Sn<sub>3</sub>Ge<sub>3</sub>Se<sub>3</sub>TeS<sub>2</sub> [Amm2]; DFT-PBEsol; volumetric mass density 5.766 g/cm3; mean nearest-neighbour (NN) spacing 2.703 angstrom; unit-cell edge length a 5.787 angstrom; b 5.767 angstrom; cell length c 17.30 angstrom; mean nearest-neighbour (NN) distance of tellurium for a coordination number of 6 2.917 angstrom
RhSi [P2<sub>1</sub>/c]; DFT-PBE; unit-cell edge length a 4.607 angstrom; b 4.597 angstrom; cell length c 5.612 angstrom; volumetric mass density 8.094 g/cm3; mean nearest-neighbour (NN) spacing 2.421 angstrom; β (conventional cell) 115.3 degrees; vs expt.: a = 4.588, b = 4.568, c = 5.535 Å (on the paper's own axes); RhSi (B20, P213): density 8.5 g/cm³ (X-ray density)
InAl<sub>2</sub>P<sub>3</sub> [P3m1], neutral P-site vacancy (next to 1 Al and 3 In), -2.4% biaxial strain in the (0001) plane (cubic {111}), 24-atom supercell, referenced to the pure elements; MACE-MPA-0+D3(BJ) (machine-learned potential); defect formation enthalpy ΔH<sub>f</sub> 1.09 eV
Sn<sub>3</sub>S<sub>4</sub>Se<sub>2</sub> [Cm]; PET-OMat-S+D3(BJ) (machine-learned potential); Voigt–Reuss–Hill shear modulus 19.80 GPa; Young's modulus (Voigt–Reuss–Hill average) 50.11 GPa; Poisson's ratio (Voigt–Reuss–Hill average) 0.265
TeSe<sub>5</sub> [P1], Sb replacing Se (site 3 of 5), sublattice concentration 1/25; DFT-PBEsol; unit-cell edge length a 4.101 angstrom; b 6.659 angstrom; cell length c 6.705 angstrom; relative change in mean atomic volume 0.240 %
LaIrSi<sub>3</sub> [I4mm]; DFT-r2SCAN; unit-cell edge length a 4.287 angstrom; cell length c 9.875 angstrom; vs expt.: a = 4.278, c = 9.83 Å (diffraction)
NiCu [C2/m], (100) surface, 8.1 Å film; DFT-PBEsol; surface energy per unit area 1.98 J m⁻²
LaBiOSe2 [P4/nmm], (100) surface, 8.2 Å film; HSE06@PBE; theoretical min. direct gap 1.519 eV
Y<sub>3</sub>ScGaInN<sub>6</sub> [Cm]; DFT-PBEsol; cell volume per atom 12.7 Å³ per atom
BaSnS<sub>2</sub> [P2<sub>1</sub>/c]; HSE06@PBE; theoretical energy gap 2.31 eV; vs expt.: band gap 2.4 eV (monoclinic)
ε-Bi<sub>2</sub>O<sub>3</sub>(001) surface, t<sub>film</sub> = 5.6 Å; HSE06@PBE; theoretical energy gap 2.53 eV; vs expt.: bulk Bi2O3 (phase not stated): band gap 2.8 eV (300 K, direct)
SiGe [Pmma], Al replacing Si, sublattice concentration 1/16; DFT-PBEsol; unit-cell edge length a 3.936 angstrom; b 3.943 angstrom; cell length c 5.568 angstrom; average nearest-neighbor distance at the 4-coordinate dopant site 2.444 angstrom; relative change in mean atomic volume 0.775 %
Sb<sub>2</sub>Se<sub>2</sub>Te [R3m], neutral Sb-site vacancy (next to 3 Se and 3 Te), relative to the pure elements, supercell of 35 atoms; PET-OMAD-S (machine-learned potential) (remark: doubtful: it includes the strain energy of another functional's geometry); defect formation enthalpy ΔH<sub>f</sub> 1.45 eV
TiTa3Mo4 [Cmm2]; WC; electronic density of states near the Fermi level (within about 0.4 eV) 0.866 states/eV per atom
Al2SeS [R3m], sheet, 3 layers; optB88-vdW (remark: doubtful); IP 5.77 eV
SnSi<sub>2</sub> [P3m1]; B3LYP; theoretical width of the largest electronic gap close to E<sub>F</sub> 1.120 eV; theoretical electronic gap between occupied and empty levels 1.120 eV